BeZnS2 [P-4m2, No. 115], uniaxial strain ε = -2.4% along [001] by LDA (VWN) => calculated band gap 2.92 eV
AlB2P2As [I-4m2, No. 119], uniaxial strain ε = +1.5% along [001] by PBEsol => energy relative to the unstrained cell 2.188 meV/atom, uniaxial stress, positive in tension 3.175 GPa
LaAlGe [I41md], +2.4% biaxial strain in the (001) plane by PET-OMAD-S (machine-learned potential) => energy relative to the unstrained cell 9.211 meV/atom, mean in-plane stress, positive in tension 2.551 GPa
NbWC [Pmn21] by r²SCAN => density of states within about 0.2 eV of the Fermi level 0.428 states/eV per atom, shear modulus (Hill average) 158.0 GPa, Young's modulus (Hill average) 402.5 GPa, Drude plasma energy (mean over directions) 5.243 eV, resistivity times mean free path, ρλ (mean over directions) 10.84 10⁻¹⁶ Ω m², Poisson's ratio (Hill average) 0.274
WMo2 [I4/mmm, No. 139] by PBEsol => density of states within about 0.2 eV of the Fermi level 0.560 states/eV per atom, mean Fermi velocity 7.243 10⁵ m/s, shear modulus (Hill average) 136.7 GPa, Young's modulus (Hill average) 355.4 GPa, elastic constant C11 514.0 GPa, elastic constant C12 188.0 GPa
γ-LiBO2, (001) in-plane biaxial strain of +0.75% by PBEsol => calculated smallest direct gap 7.333 eV; vs measured: unstrained LiBO2 (P21/c): optical gap 7.56 eV (vacuum-UV transmission cutoff)
zincblende GaSb [F-43m, No. 216], -3.6% biaxial strain parallel to (001), zero out-of-plane strain by r²SCAN => calculated band gap 0.73 eV; vs measured: unstrained GaSb (zinc-blende, F-43m): band gap 0.68 eV (direct)
bct In, uniaxial strain ε = -1.2% along [100] by LDA => density of states within about 0.2 eV of the Fermi level 0.434 states/eV per atom, mean Fermi velocity 15.46 10⁵ m/s, Drude plasma energy (mean over directions) 10.99 eV, resistivity times mean free path, ρλ (mean over directions) 6.795 10⁻¹⁶ Ω m²; vs measured: unstrained In (I4/mmm): plasma energy 10.9 eV (unrestricted Drude plus two-Lorentz fit)
Ga2AlAs3 [Imm2, No. 44] by PET-MAD-S 1.6+D3(BJ) (machine-learned potential) => mean lattice thermal conductivity at 300 K 35.19 W/(m K), mean lattice thermal conductivity at 300 K with a single isotope of each element 35.75 W/(m K)
B1 RbCl by PBE => bulk modulus 14 GPa; vs measured: bulk modulus 16.22 GPa (rock salt, single crystal, from stiffness constants)
BaCdO2 [P4/mmm] by r²SCAN (remark: doubtful: it includes the strain energy of another functional's geometry) => energy of mixing from CdO and BaO in the Fm-3m structure 210.6 meV/atom
B2 RuAl [Pm-3m], at 10 GPa by WC (remark: without LO-TO splitting) => highest zone-center phonon frequency 346 cm-1